Simulation summary

Compound  Space group  Case  Method  Remark  Result  measured
trigonal Te  P3121  (0001) plane strained biaxially by +2%  CHGNet 0.3.0 (machine-learned potential)  doubtful: it relaxed to a cell whose proportions differ from the given one's by over 8%  strain energy E_s 0.645 meV atom⁻¹; average in-plane stress (σ_xx + σ_yy)/2 (tensile > 0) 0.148 GPa  -
AlInO3  Cm  -  mBJ  -  electron effective mass 0.37 mₑ  -
HfTaNbC3  I4mm  -  PBEsol  -  mean atomic volume 11.3 A^3/atom  -
Cl6Cs4Pb  R-3c  (11-20) plane strained biaxially by -1.6%  PBE  -  mean atomic volume 39.3 A^3/atom  -
zinc-blende AlP  F-43m  -  PBE+D3(BJ)  without LO-TO splitting  maximum zone-center phonon frequency (no LO-TO splitting) 447 cm^-1  zone-centre TO phonon = 54.6 meV (300 K)
beta-GaS  P63/mmc  (0001) plane strained biaxially by +3%  r2SCAN+D3(BJ)  -  softest optical mode frequency at q = 0 (negative if unstable) 23.36 cm^-1  -
GaInLaPd  Cmmm  -  vdW-DF  doubtful: it relaxed to a cell whose proportions differ from the given one's by over 8%  mean atomic volume 24.9 A^3/atom  -
SbVC2  -  sheet  PBEsol  doubtful  ionization potential (IP) 5.94 eV  -
PbS2  I4/mcm  (100) plane strained biaxially by +0.5%  r²SCAN  -  unit-cell edge length c 7.590 Å; density ρ 6.283 g/cc; average distance from each atom to its closest neighbor 2.411 Å; minimum distance from S to its nearest neighbors 2.071 Å; distance from sulfur to the furthest atom in its first coordination sphere 2.071 Å; strain along the (100) plane normal -0.604 %  -
O6SnSr2Ti  Amm2  -  PBE  -  hole effective mass m_h* harmonically averaged over directions 1.214 mₑ  -
Co3S2Sn2  R-3m  (10-10) plane strained biaxially by +1.5%  MACE-MPA-0 (machine-learned potential)  -  mean atomic volume 15.9 A^3/atom  unstrained Co3S2Sn2 (R-3m): volume = 15.54 Å³/atom (diffraction)
CHfN2Zr2  P3m1  (11-20) plane strained biaxially by -2%  LAK  -  N(E) within ~0.2 eV of E_F 0.265 states/eV per atom  -
Tl2LiInCl6  P-3m1  at 4 GPa  PET-OMat-S (machine-learned potential)  -  mean atomic volume 23.6 A^3/atom  -
cubic CdSe  F-43m  +2.25% [001]/[110] shear strain  PBEsol  -  theoretical E_g 0.42 eV  unstrained CdSe (zincblende, F-43m): band gap = 1.7 eV (300 K)
Ca2BiTaO6  I4/m  at 8 GPa  LDA  -  electron effective mass 0.71 mₑ  -
MoGeSi  I4mm  -  PBEsol  -  N(E) within ~0.2 eV of E_F 0.140 states/eV per atom  -
PtSSe  -  2D sheet, constrained to the SnSSe lattice  LDA  doubtful  EA 5.15 eV  -
Co4MoZr  F-43m  -  PBE  -  N(E) within ~0.2 eV of E_F 1.651 states/eV per atom  -
AgAlNi2  F-43m  -  optB88-vdW  -  N(E) within ~0.2 eV of E_F 0.574 states/eV per atom; ⟨v_F⟩ 5.713 10⁵ m/s  -
I2NiO8  -  2D sheet  HSEsol  -  max. atomic spin moment m_s 1.674 μ_B  -
HfOs  Pm-3m  -  PBE  -  bulk modulus K 228 GPa  -
B3Ir5NiZn6  Cmcm  -  PBE  -  max. atomic spin moment m_s 0.000 μ_B  -
CaO6PbSn2  P4mm  -  PBEsol  -  mean atomic volume 13.5 A^3/atom  -
AgGeTi  I4/mmm  constrained to the HfAgGe lattice  PBEsol  -  N(E) within ~0.2 eV of E_F 0.423 states/eV per atom  -
Al5InN6  P3m1  -  RPBE  -  theoretical E_g 1.63 eV  -
MgN2Sn  R3m  (11-20) plane strained biaxially by +3%  PET-MAD-S 1.6 (machine-learned potential)  without LO-TO splitting  maximum zone-center phonon frequency (no LO-TO splitting) 667 cm^-1  -
Hg-1223 (Ba2Ca2Cu3HgO8)  -  (001) plane strained biaxially by +0.5%  PET-OMAD-S (machine-learned potential)  -  strain energy E_s 0.620 meV atom⁻¹; average in-plane stress (σ_xx + σ_yy)/2 (tensile > 0) 1.346 GPa  -
TiSe2  -  sheet, on the lattice of SnSe2  PBE  -  ionization potential (IP) 5.74 eV  -
HfSi4Ti3  Pm  uniaxially strained by +2.4% along [001]  PBEsol  -  N(E) within ~0.2 eV of E_F 0.306 states/eV per atom; strain energy E_s 4.521 meV atom⁻¹; tension-positive uniaxial stress 4.054 GPa  -
HfS4Zr  Cmmm  -  r²SCAN  -  density ρ 4.816 g/cc; average distance from each atom to its closest neighbor 2.519 Å; lattice parameter a 8.587 Å; b 8.594 Å; unit-cell edge length c 3.719 Å; ⟨d_NN⟩ (S site, 3-fold coordination) 2.545 Å  -
MnO4Si  P213  -  PBE+U  -  max. atomic spin moment m_s 3.360 μ_B  -
AgAuSn2  P-3m1  -  PBEsol  -  N(E) within ~0.2 eV of E_F 0.376 states/eV per atom; ⟨v_F⟩ 10.21 10⁵ m/s  -